First-principles data

Crystal & Symmetry & System & Theory & Remark & Computed smallest direct gap [eV] & experiment \\
\hline
CdCl$_{6}$Si & - & nanosheet & HSE06+D3(BJ) & - & 5.231 & - \\
Ca$_{4}$SeTe$_{3}$ & Pm$\bar{3}$m & - & PBEsol & - & 1.476 & - \\
Li$_{2}$O$_{6}$TiW & R3 & - & HSEsol & - & 5.003 & - \\
lead hafnate & P4mm & - & r2SCAN & - & 3.085 & PbHfO3 (perovskite, Pbam): band gap 3.4 eV (optical measurement) \\
AsBInSb & R3m & - & r2SCAN+D3(BJ) & doubtful: the gap is so narrow that the bands may be crossed or inverted & 0.143 & - \\
HfO$_{6}$Sr$_{2}$Zr & I4/m & -1% biaxial strain in the (001) plane & HSE06@PBE & - & 5.765 & - \\
hafnium titanate & P2$_{1}$/c & +6.75% shear strain between [001] and [010] & WC & - & 2.135 & - \\
monoclinic Y4In4AlGaN10 & Pm & - & r2SCAN & - & 2.109 & - \\
AgBiCrMoO$_{8}$ & I$\bar{4}$ & -2% biaxial strain in the (110) plane & LDA & - & 1.418 & - \\
Cl$_{6}$GeSnTl$_{2}$ & Pm & - & PBE0@PBE & - & 4.510 & - \\
elpasolite Cs2LiYCl6 & Fm-3m & +2% uniaxial strain along [110] & HSE06 & - & 6.356 & unstrained Cs2LiYCl6 (Fm-3m): band gap 7.5 eV (estimate from optical spectroscopy) \\
cubic perovskite lithium barium fluoride & - & - & MS2 & - & 6.996 & band gap 9.8 eV \\